Calculations on tetragonal Mg3Zn12GeTe16 in #119 with HSEsol yield a formation energy from the elements of -0.6 eV per atom.
Calculations on tetragonal SrZnSbF in #129 with r²SCAN yield a formation energy from the elements of -2.0 eV per atom.
Calculations on orthorhombic Pr3SbO7 in #63 with HSE yield a formation energy from the elements of -2.9 eV per atom.
Calculations on CuSe6Cl2 in P-1 with r²SCAN yield a formation energy from the elements of -0.2 eV per atom.
Calculations on Tl2CdSiTe4 in I-42m with r2SCAN+rVV10 yield a formation energy from the elements of -0.3 eV per atom.
Calculations on rhombohedral Y2IrTe in #166 with r2SCAN+rVV10 yield a formation energy from the elements of -1.2 eV per atom.
With r2SCAN+rVV10, we obtain for monoclinic Sr3In3Al in #12 a formation energy from the elements of -0.5 eV per atom.
Calculations on Nb16Al4C12O in P63/mmc (no spin) with r²SCAN yield a formation energy from the elements of -0.7 eV per atom.
Calculations on monoclinic AgHgBr3 in #12 with r2SCAN+D4 yield a formation energy from the elements of -0.5 eV per atom.
With r2SCAN+rVV10, we obtain for monoclinic CuAlP2S6 in #4 a formation energy from the elements of -0.6 eV per atom.
Calculations on monoclinic Sr7Mg16CdP16 in #8 with r2SCANh yield a formation energy from the elements of -1.1 eV per atom.
Calculations on tetragonal Cs2PdS8 in #142 with r2SCAN+rVV10 yield a formation energy from the elements of -0.6 eV per atom.
With HSE, we obtain for 3R-AgScO2 a formation energy from the elements of -2.4 eV per atom.
With r²SCAN, we obtain for triclinic Y24Al7RuO48 in #1 a formation energy from the elements of -3.6 eV per atom.
With r2SCAN+rVV10, we obtain for monoclinic PbTi3O7 in #11 a formation energy from the elements of -3.0 eV per atom.
Calculations on NiGe(BO3)2 in R-3 with r2SCAN+U+rVV10 yield a formation energy from the elements of -2.2 eV per atom.
Calculations on CsCl-type TiRu with r²SCAN yield a formation energy from the elements of -0.8 eV per atom. Experiment gives TiRu (Pm-3m) a formation enthalpy of -154 kJ/mol (by calorimetry).
With r²SCAN, we obtain for triclinic Li16Tl15Zn16CrS32 in #1 a formation energy from the elements of -0.9 eV per atom.
With r²SCAN, we obtain for orthorhombic Sr2La2CoFeO8 in #38 a formation energy from the elements of -2.8 eV per atom.
With DFT-LDA, we obtain for monoclinic GaZr6N3 in #11 a formation energy from the elements of -1.4 eV per atom.
Calculations on tetragonal Sm2ErGa2 in #127 with r²SCAN yield a formation energy from the elements of -0.6 eV per atom.
With r2SCAN+rVV10, we obtain for monoclinic Ni2MnTe3 in #11 a formation energy from the elements of -0.3 eV per atom.
Calculations on rhombohedral Pt3Te8 in #148 with r²SCAN yield a formation energy from the elements of -0.3 eV per atom.
With HSE, we obtain for triclinic NaAg15Ga16Se24S8 in #1 a formation energy from the elements of -0.6 eV per atom.
Calculations on Li6CdCl8 in Fm-3m with r2SCAN+rVV10 yield a formation energy from the elements of -2.0 eV per atom.
Calculations on Be16Ge8Si8BiP31 in P1 with r2SCANh yield a formation energy from the elements of -0.4 eV per atom.
Calculations on hexagonal MgZrN2 in #194 with r²SCAN yield a formation energy from the elements of -1.4 eV per atom.
Calculations on Ru11IrO48 in C2 with r2SCAN+rVV10 yield a formation energy from the elements of -0.6 eV per atom.
With r²SCAN, we obtain for tetragonal NbNi2Al5 in #139 a formation energy from the elements of -0.6 eV per atom.
Calculations on monoclinic Zr27Ti9BN36 in #8 (no spin) with r²SCAN yield a formation energy from the elements of -1.8 eV per atom.
Calculations on tetragonal PdGe2 in #140 with r²SCAN yield a formation energy from the elements of -0.1 eV per atom.
Calculations on rhombohedral TiZn8In7P8S8 in #160 with B3LYP yield a formation energy from the elements of -0.7 eV per atom.